Computed values

rhombohedral LaY<sub>4</sub>Al<sub>2</sub> in R-3m, no. 166; PBEsol; single-crystal elastic constant C33 114.9 GPa; single-crystal elastic constant C44 28.79 GPa; Poisson's ratio from the Hill-averaged bulk and shear moduli 0.271; longitudinal sound velocity v<sub>l</sub> (polycrystalline) 4.294 km/s; transverse sound velocity v<sub>t</sub> of the polycrystalline aggregate 2.408 km/s; Debye temperature (elastic) 265.7 K
trigonal Cd<sub>2</sub>SnS<sub>2</sub>Se (11-20) in P3m1, no. 156, 9.9 Å thin film; WC (remark: doubtful: it includes the strain energy of another functional's geometry); surface energy per unit area 0.51 J m⁻²
hexagonal UPdSn (10-10) in P6<sub>3</sub>/mmc, no. 194, 17.0 Å thin film; r2SCAN; net magnetization 0.98 μB per atom
tetragonal V<sub>5</sub>Cr<sub>4</sub> (110) in I4/mmm, no. 139, 12.3 Å thin film; HSEsol; mean density of states in a window of roughly ±0.2 eV centred on E<sub>F</sub> 0.729 states/eV per atom
BaBiCuS3 in Cmcm; r2SCAN; E<sub>f</sub> -1.10 eV per atom
ScNi2Cu4 in I4/mmm, (101) surface, 3.7 Å film; HSE06; electron work function 4.63 eV
trigonal In<sub>6</sub>P<sub>2</sub>As<sub>3</sub>Sb in P3m1, no. 156, v<sub>In</sub><sup>0</sup> center (site 2 of 6), simulation box of 36 atoms; BEEF-vdW; mean density of states in a window of roughly ±0.4 eV centred on E<sub>F</sub> 0.537 states/eV per atom
monoclinic Mg<sub>2</sub>La<sub>3</sub>In<sub>4</sub> in C2/m, no. 12, v<sub>Mg</sub><sup>0</sup> center, relative to the pure elements, supercell of 36 atoms; PBEsol; formation energy E<sub>f</sub> 1.12 eV
cubic Mn<sub>2</sub>FeGa in Fm-3m, no. 225, v<sub>Mn</sub><sup>0</sup> center, simulation box of 32 atoms; PBEsol+DMFT (remark: doubtful: the cell, or its vacuum, may be too small for this result); largest persistent d-electron local moment in the paramagnet 2.716 μ_B; largest instantaneous d-shell magnetic moment 3.152 μ_B
tetragonal Mn<sub>2</sub>Ga<sub>3</sub> (110) in P4/m, no. 83, 8.5 Å thin film; HISS (remark: doubtful: it includes the strain energy of another functional's geometry); surface energy per unit area 0.88 J m⁻²
HfZr2 in Cmcm, (001) surface, 7.6 Å film; PET-OMAD-S (machine-learned potential); surface energy per unit area 1.72 J m⁻²
CuSbS in Pnma; SevenNet-0 (machine-learned potential); B<sub>0</sub> 51 GPa
monoclinic Ta<sub>2</sub>CrS<sub>6</sub> in C2/m, no. 12, ultrathin sheet, thickness 1 layer; PBEsol; mean density of states in a window of roughly ±0.2 eV centred on E<sub>F</sub> 0.283 states/eV per atom; degree of spin polarisation around E<sub>F</sub> -47.50 %; maximum site-projected spin moment 2.853 μ_B
Zr4NiPd3Bi4 in Fmm2; r2SCAN+D3(BJ); average volume per atom 23.5 Å³ per atom
monoclinic Sn<sub>2</sub>PtS<sub>6</sub> in C2/m, no. 12, ultrathin sheet, 2 layers thick; rev-vdW-DF2; cleavage energy E<sub>cl</sub> 0.39 J m⁻²
tetragonal NiAu<sub>4</sub> (100) in I4/m, no. 87, 9.5 Å thin film; PBEsol; surface energy per unit area 1.54 J m⁻²
In9GaSn2 in Pmmm; PBEsol; unit cell dimension a 4.522 Å; unit-cell edge length b 5.096 Å; c-axis lattice parameter 13.07 Å; density 7.389 g/cm^3; mean distance to the closest neighbouring atom 3.121 Å; average distance between Sn and its 12 nearest neighbours 3.324 Å
rock-salt InAs in Fm-3m, (110) surface, 12.0 Å film; v2-sregTM; electron work function 4.76 eV [measured: InAs (F-43m): work function 4.9 eV (single crystal, (110) face, cleaved facet)]
orthorhombic Ba<sub>2</sub>Au<sub>3</sub>CuAs<sub>4</sub> in C222, no. 21, Cd<sub>Au</sub> center (5-fold site), substituted fraction x = 1/9; OFR2 (remark: doubtful: it includes the strain energy of another functional's geometry); substitutional energy 0.27 eV
tetragonal Hf<sub>2</sub>MoPb in P4/mmm, no. 123; r2SCAN; unit cell dimension a 3.532 Å; c-axis lattice parameter 6.514 Å; density 13.49 g/cm^3; mean distance to the closest neighbouring atom 2.944 Å; average distance between Mo and its 8 nearest neighbours 2.903 Å
monoclinic KCl<sub>2</sub> (010) in C2/m, no. 12, 10.8 Å thin film; HSE12; ionization potential (IP) 6.73 eV
hexagonal ordered YTe<sub>0.5</sub>Se<sub>0.5</sub> in P6<sub>3</sub>/mmc, no. 194, Te<sub>Se</sub><sup>0</sup> center, relative to the pure elements, supercell of 32 atoms; SG4 (remark: doubtful: it includes the strain energy of another functional's geometry); formation energy E<sub>f</sub> 0.96 eV
Cs2NaWF6 in Fm-3m, neutral F vacancy, 30-atom cell; HSE06 (remark: doubtful: the average over energy may be far from the value at the Fermi level itself, and can even change the other way); mean density of states in a window of roughly ±0.4 eV centred on E<sub>F</sub> 0.304 states/eV per atom
orthorhombic InCuSnS<sub>3</sub> in Ama2, no. 40; r2SCAN; energy at which optical absorption first reaches 10 per micrometre 1.670 eV; reflectance (589 nm) 36.85 %; n(589 nm) 3.575; extinction coefficient k at 589 nm 1.310; n(193 nm) 1.881; extinction coefficient k at 193 nm 2.188
orthorhombic ordered Ag<sub>4</sub>In<sub>0.5</sub>Ga<sub>0.5</sub>SnSb<sub>2</sub> in Fmm2, no. 42; r2SCAN (remark: doubtful: it includes the strain energy of another functional's geometry); E<sub>f</sub> 0.16 eV per atom
rhombohedral MgCu<sub>5</sub> in R32, no. 155, v<sub>Cu</sub><sup>0</sup> center (next to 10 Cu and 2 Mg), in the magnesium-rich limit, using a cell of 24 atoms; N12 (remark: doubtful: it includes the strain energy of another functional's geometry); formation energy E<sub>f</sub> 1.17 eV
tetragonal K<sub>2</sub>Sc<sub>2</sub>Bi<sub>2</sub>Se in I4/mmm, no. 139; PBEsol; mean density of states in a window of roughly ±0.4 eV centred on E<sub>F</sub> 0.331 states/eV per atom
cubic TmHg in Pm-3m, no. 221; PBEsol; unit cell dimension a 3.667 Å; density 12.45 g/cm^3; mean distance to the closest neighbouring atom 3.176 Å; closest atom–atom distance 3.176 Å [measured: a = 3.632 Å (diffraction)]
monoclinic Hf<sub>4</sub>SiC<sub>2</sub> in P2<sub>1</sub>/m, no. 11, v<sub>Hf</sub><sup>0</sup> center (3-fold site), simulation box of 28 atoms; r2SCAN; mean density of states in a window of roughly ±0.4 eV centred on E<sub>F</sub> 0.406 states/eV per atom
CuGa2Te4 in I-42m, (101) surface, 5.2 Å film; PBEsol; mean density of states in a window of roughly ±0.2 eV centred on E<sub>F</sub> 0.982 states/eV per atom
CsIBr2 in R-3m, (11-20) surface, 9.6 Å film; HSE06; mean distance to the closest neighbouring atom 2.967 Å; separation of the film's two opposite outermost atomic planes 7.024 Å; closest atom–atom distance 2.698 Å
triclinic Ag<sub>7</sub>Al<sub>3</sub> in P-1, no. 2, Pb<sub>Al</sub> center (next to 12 Ag), substituted fraction x = 1/9; LDA (remark: doubtful: it includes the strain energy of another functional's geometry); substitutional energy 1.19 eV